DFT results

We ran Boltzmann equation in PBEsol on CaHgCd2Se4 (calcium mercury cadmium selenide) (I-42m) (temperature: 300) and found that its PBEsol-BTE ⟨κ_lat⟩ at room temperature is 0.80 W/(m K), its smallest principal value of the PBEsol BTE lattice thermal conductivity tensor at room temperature is 0.75 W/(m K), its κL,max/κL,min at room temperature from the PBEsol phonon BTE is 1.12, its average fractional linewidth Γ/ω at room temperature from the phonon BTE with PBEsol force constants is 4.01 % and its ratio of off-diagonal to total phonon thermal conductivity at room temperature in a PBEsol BTE calculation is 13.11 %. We ran Boltzmann equation in PBEsol on ScInO3 (scandium indium oxide) (P6_3cm) (temperature: 300) and found that its PBEsol-BTE ⟨κ_lat⟩ at room temperature is 2.26 W/(m K), its smallest principal value of the PBEsol BTE lattice thermal conductivity tensor at room temperature is 1.85 W/(m K), its κL,max/κL,min at room temperature from the PBEsol phonon BTE is 1.66, its average fractional linewidth Γ/ω at room temperature from the phonon BTE with PBEsol force constants is 5.85 % and its ratio of off-diagonal to total phonon thermal conductivity at room temperature in a PBEsol BTE calculation is 29.69 %. When Na6OTe2 (P-3m1) (temperature: 300, grain: 20) is calculated with Boltzmann equation in PBEsol, the PBEsol-BTE ⟨κ_lat⟩ at room temperature is 0.98 W/(m K), the smallest principal value of the PBEsol BTE lattice thermal conductivity tensor at room temperature is 0.91 W/(m K), the κL,max/κL,min at room temperature from the PBEsol phonon BTE is 1.23, the average fractional linewidth Γ/ω at room temperature from the phonon BTE with PBEsol force constants is 6.35 %, the ratio of off-diagonal to total phonon thermal conductivity at room temperature in a PBEsol BTE calculation is 21.30 % and the PBEsol mean LTC in 20 nm grains at room temperature from Boltzmann transport theory is 0.719 W/(m K). We ran Boltzmann equation in PBEsol on SrZrO3 (strontium zirconium oxide) (Pnma) (temperature: 300) and found that its PBEsol-BTE ⟨κ_lat⟩ at room temperature is 3.49 W/(m K), its smallest principal value of the PBEsol BTE lattice thermal conductivity tensor at room temperature is 3.40 W/(m K), its κL,max/κL,min at room temperature from the PBEsol phonon BTE is 1.07, its average fractional linewidth Γ/ω at room temperature from the phonon BTE with PBEsol force constants is 3.51 % and its ratio of off-diagonal to total phonon thermal conductivity at room temperature in a PBEsol BTE calculation is 17.04 %. Experiment gives it a thermal conductivity of 0.0226 W/(cm K) (ceramic, 298.2 K, 88% dense). We ran Boltzmann equation in PBEsol on CdAl4Sb4S (R3m) (temperature: 300) and found that its PBEsol-BTE ⟨κ_lat⟩ at room temperature is 11.03 W/(m K), its smallest principal value of the PBEsol BTE lattice thermal conductivity tensor at room temperature is 8.31 W/(m K), its κL,max/κL,min at room temperature from the PBEsol phonon BTE is 1.49, its average fractional linewidth Γ/ω at room temperature from the phonon BTE with PBEsol force constants is 0.76 % and its ratio of off-diagonal to total phonon thermal conductivity at room temperature in a PBEsol BTE calculation is 0.69 %. We ran Boltzmann equation in PBEsol on chalcopyrite ZnSiAs2 (I-42d) (temperature: 300) and found that its PBEsol-BTE ⟨κ_lat⟩ at room temperature is 19.24 W/(m K), its smallest principal value of the PBEsol BTE lattice thermal conductivity tensor at room temperature is 17.37 W/(m K), its κL,max/κL,min at room temperature from the PBEsol phonon BTE is 1.16, its average fractional linewidth Γ/ω at room temperature from the phonon BTE with PBEsol force constants is 0.52 % and its ratio of off-diagonal to total phonon thermal conductivity at room temperature in a PBEsol BTE calculation is 0.82 %. In experiments on ZnSiAs2 (I-42d), the thermal conductivity is 14 W/(m K) (300 K). When ordered HgTe0.25Se0.5S0.25 (I-42m) (temperature: 300) is calculated with Boltzmann equation in PBEsol (remark: without scattering by electrons), the PBEsol-BTE ⟨κ_lat⟩ at room temperature is 0.78 W/(m K), the smallest principal value of the PBEsol BTE lattice thermal conductivity tensor at room temperature is 0.74 W/(m K) and the κL,max/κL,min at room temperature from the PBEsol phonon BTE is 1.07. When Sc4Ti3O12 (P-1) (temperature: 300, grain: 20) is calculated with Boltzmann equation in PBEsol, the PBEsol-BTE ⟨κ_lat⟩ at room temperature is 3.35 W/(m K), the smallest principal value of the PBEsol BTE lattice thermal conductivity tensor at room temperature is 2.94 W/(m K), the κL,max/κL,min at room temperature from the PBEsol phonon BTE is 1.35, the average fractional linewidth Γ/ω at room temperature from the phonon BTE with PBEsol force constants is 4.89 %, the ratio of off-diagonal to total phonon thermal conductivity at room temperature in a PBEsol BTE calculation is 30.64 % and the PBEsol mean LTC in 20 nm grains at room temperature from Boltzmann transport theory is 2.34 W/(m K).